BaSrZr2O6 (barium strontium zirconium oxide) in I-42m, tetragonal | PBEsol (remark: doubtful: the cell and its end members may not have kept one structure) | energy relative to the composition-weighted average of BaZrO3 and SrZrO3 in their I4/mcm forms: 5.971 meV/atom
CsYS2O8 in P-3m1, trigonal | HSE06 | calculated smallest direct gap: 7.250 eV
SrO2 (strontium oxide) in Cmcm, orthorhombic, +1% biaxial strain in the (001) plane | HSE06+BSE | binding energy of the first direct exciton: 2.740 eV
SnCl4 (tin chloride) in C2/c, monoclinic, at 3 GPa | rVV10 | average volume per atom: 25.0 A^3/atom
CsAgSe (cesium silver selenide) in P6_3/mmc, hexagonal | PBEsol | incompressibility: 32 GPa
intermetallic LaAl3 in Pmmn, orthorhombic | optB86b-vdW | enthalpy of formation: -0.42 eV/atom [measured: LaAl3 (P63/mmc): formation enthalpy = -176 kJ/mol (powder, direct calorimetry)]
In5PAs4 in I-4m2 | PBEsol+D3(BJ) | enthalpy of formation: -0.13 eV/atom
CdHg3Te4 (cadmium mercury telluride) in R3m, rhombohedral, at 1 GPa | PBEsol (remark: without LO-TO splitting) | highest-frequency Γ mode without LO–TO splitting: 153 cm⁻¹
hexagonal CrSi2, at 15 GPa | r²SCAN (remark: without LO-TO splitting) | highest-frequency Γ mode without LO–TO splitting: 537 cm⁻¹ [measured: CrSi2 (P6222): highest zone-centre phonon = 456 cm⁻¹ (the highest Raman-active mode, at 295 K, by Raman spectroscopy, on a single crystal)]
intermetallic Co4Ni in Immm, orthorhombic, +2.4% biaxial strain in the (100) plane | r²SCAN | average volume per atom: 11.1 A^3/atom
B3PAsSb in Cm, monoclinic, +0.8% uniaxial strain along [100] | PET-OMAD-S (machine-learned potential) | strain-induced change in total energy: 0.749 meV/atom | uniaxial normal stress (compression negative): 2.107 GPa
Sn3HgPb2S6 (tin mercury lead sulfide) in P-31m, trigonal | r2SCAN+rVV10 | average volume per atom: 24.5 A^3/atom
intermetallic Mo5RuRhAl in Pmm2, orthorhombic | PET-OMat-S (machine-learned potential) (remark: without LO-TO splitting) | highest-frequency Γ mode without LO–TO splitting: 362 cm⁻¹
Hg6ZnS2Se5 in R3m, rhombohedral | PBEsol | enthalpy of formation: -0.26 eV/atom
Ba2AuAs (barium gold arsenide) in R-3m, rhombohedral | PET-OMat-S (machine-learned potential) | enthalpy of formation: -0.92 eV/atom
Pb4Cd2Se5Te in P-3m1, trigonal, +0.75% biaxial strain in the (0001) plane | PBEsol | average volume per atom: 27.2 A^3/atom
MoO3-II in P2_1/m, monoclinic, -0.75% uniaxial strain along [001] | HSE06+BSE | binding energy of the first direct exciton: 1.184 eV | first bright exciton energy EX: 3.006 eV | index of refraction at 589 nm (excitons included): 2.450 [measured: unstrained MoO3 (Pnma): refractive index = 2.3]
WMnCrAl in F-43m | HSE06 | magnetic moment: 1.39 μB per atom
Al5NP4 in Imm2 | PET-MAD-S 1.6 (machine-learned potential) | enthalpy of formation: -0.77 eV/atom
intermetallic CdMgPt2Al in I-4m2, tetragonal | LDA | calculated bandgap: 0.00 eV
SnSi3O8 in C2/m, monoclinic, on the lattice of GeSi3O8 | B3LYP | calculated bandgap: 6.95 eV
intermetallic Ti3Co2Ni3 in P-62m, hexagonal | PET-OMat-S (machine-learned potential) | average volume per atom: 12.8 A^3/atom
Ga3Al2BAs6 in P3m1, trigonal, +1.6% biaxial strain in the (0001) plane, other dimensions held | CAM-B3LYP | calculated bandgap: 3.17 eV
intermetallic Ni2CoIn3 in Cmmm, orthorhombic | r²SCAN | density of states within about 0.2 eV of the Fermi energy: 0.562 states/eV per atom | direction-averaged ωp: 4.556 eV | ρ0λ averaged over transport directions: 13.02 10⁻¹⁶ Ω m²
EuPo in Fm-3m, cubic | r²SCAN | density of states within about 0.4 eV of the Fermi energy: 2.630 states/eV per atom | spin polarization around the Fermi energy: 99.75 % | highest spin moment of any atom: 6.972 Bohr magnetons
Cd5S2Se3 in R-3m, rhombohedral | PET-OMAD-S (machine-learned potential) (remark: without LO-TO splitting) | highest-frequency Γ mode without LO–TO splitting: 245 cm⁻¹
intermetallic Ag2Au in I4/mmm, tetragonal, on the lattice of Pd2Au | PET-OMat-S (machine-learned potential) (remark: without LO-TO splitting) | highest-frequency Γ mode without LO–TO splitting: 188 cm⁻¹
InGa4AlP6 (indium gallium aluminum phosphide) in P3m1, trigonal | SG4 (remark: doubtful) | average electronic part of the relative permittivity: 10.43 | orientationally averaged refractive index in the long-wavelength limit: 3.229
tetragonal scheelite BiVO4 in I4_1/a, tetragonal, +2% uniaxial strain along [001] | r²SCAN | mean lateral strain ε_lat: -0.569 %
Ga4PAs2Sb in I-4, tetragonal | GFN1-xTB (tight binding) | incompressibility: 60 GPa
ZrTi2Te6 in P-31m | r2SCAN+rVV10 | min. optical phonon freq. at Γ (imag. as negative): 73.60 cm⁻¹
BaMgO2 in P4/nmm | rigid-ion Morse (force field) (remark: without LO-TO splitting) | highest-frequency Γ mode without LO–TO splitting: 614 cm⁻¹